C8H10O3 (P21): theory against experiment

Volume
- calculated, r²SCAN+rVV10: 8.5 Å³/atom
- experiment: 9.18 Å³/atom (200 K, diffraction)